Simulation summary

formula & space group & case & method & result & lab value \\
\hline
Rb$_4$O$_{15}$ & P1 & - & r2SCAN & density 2.78 g/cm³; energy above competing phases 132 meV/atom; cohesive energy 2.87 eV/atom; states at Fermi level 0.53 per eV per atom & - \\
delafossite copper tantalum nitride & - & - & r2SCAN & density 9.15 g/cm³; energy above competing phases 147 meV/atom & - \\
GdIr & Fm$\bar{3}$m & - & r2SCAN & bulk modulus 102 GPa & - \\
BaRu$_2$O$_6$ & Amm2 & - & r2SCAN & density 5.91 g/cm³; cohesive energy 5.11 eV/atom & - \\
CoBC$_4$N$_4$ & C2/c & - & r2SCAN & formation energy 0.15 eV per atom & - \\
Cr2ClF5 & C2 & - & r²SCAN+U & density 3.62 g/cm³; energy above competing phases 75 meV/atom & - \\
Fe$_2$CoRh & P4/mmm & - & PBE & magnetic moment 2.17 μB per atom & - \\
SmCrO3 & Pnma & - & PBE & density 7.24 g/cm³; energy above competing phases -55 meV/atom & density = 7.352 g/cm³ (perovskite, from unit-cell volume) \\
LiMgCoH6 & P4/nmm & - & r2SCAN & magnetic moment 0.00 μB per atom & - \\
CaYAu$_2$ & Fm$\bar{3}$m & - & PBE & volume 23.5 Å³ per atom & - \\
Sr3Fe2O5(OH)2 & I4/mmm & - & PBE & formation energy -1.93 eV per atom & - \\
cubic BaFeO$_3$ & - & - & r²SCAN+U & volume 12.4 Å³ per atom & BaFeO3 (R3m): volume = 13.08 Å³/atom (293 K, diffraction) \\
EuZrSiO$_5$ & C2/c & - & r²SCAN+rVV10 & formation energy -3.45 eV per atom & - \\
Al2Si2O5F4 & Cm & - & r2SCAN & electronic permittivity by r2SCAN 2.17 & - \\
sodium permanganate (NaMnO$_4$) & C2/m & - & PBE & density 1.70 g/cm³; energy above competing phases 11 meV/atom; cohesive energy 4.39 eV/atom & - \\
Sr$_2$MnO$_3$(OH) & P2$_1$ & - & r²SCAN+U+rVV10 & largest atomic moment 3.15 μB; magnetisation 0.00 T; lead of parallel spins over the best other order -6 meV per magnetic atom & - \\
Zn$_3$Si$_2$S$_7$ & C222$_1$ & - & r2SCAN & magnetic moment 0.00 μB per atom & - \\
HfCoSi & Pnma & - & r2SCAN & density 10.25 g/cm³; energy above competing phases -50 meV/atom; cohesive energy 6.06 eV/atom; states at Fermi level 0.40 per eV per atom & - \\
Rb5Tl2In2I9 & Immm & - & r2SCAN & density 4.31 g/cm³; energy above competing phases 16 meV/atom; cohesive energy 2.57 eV/atom & - \\
Tl$_2$HgO$_2$ & C2/m & - & rev-vdW-DF2 & density 9.32 g/cm³; energy above competing phases -21 meV/atom & - \\
BaBe$_4$As$_2$Se$_2$ & Amm2 & - & rev-vdW-DF2 & volume 21.1 Å³ per atom & - \\
YRh$_2$Ga$_2$ & I4/mmm & - & r2SCAN & density 8.18 g/cm³; cohesive energy 5.02 eV/atom; states at Fermi level 0.43 per eV per atom & - \\
Cu3O4 & Fd-3m & - & PBE & density 5.86 g/cm³; energy above competing phases 83 meV/atom; cohesive energy 3.72 eV/atom; states at Fermi level 0.64 per eV per atom & - \\
FeNiSi$_4$ & R$\bar{3}$m & treated as non-magnetic & PBE & density 4.80 g/cm³; cohesive energy 5.02 eV/atom; states at Fermi level 0.44 per eV per atom & - \\
SrZnOSe & P6$_3$mc & - & HSE06 & calculated least direct gap 3.19 eV & - \\
GdAgPb6 & Fm-3m & - & r2SCAN & calculated band gap 0.00 eV & - \\
NaAgSnSe$_2$ & P2$_1$/m & - & HSEsol & volume 24.1 Å³ per atom & - \\
K2LiLuP2 & Ibam & - & HSEsol & calculated band gap 2.08 eV & - \\
SrCuScSe3 & P21/m & - & HSEsol & calculated band gap 1.23 eV & - \\
Li$_8$Fe$_3$Pd$_9$ & P4/mmm & - & r2SCAN & formation energy -0.33 eV per atom & - \\
HfRhGe & F$\bar{4}$3m & - & r2SCAN & magnetic moment 0.00 μB per atom & - \\
BHS & P3m1 & - & r2SCAN & volume 13.6 Å³ per atom & - \\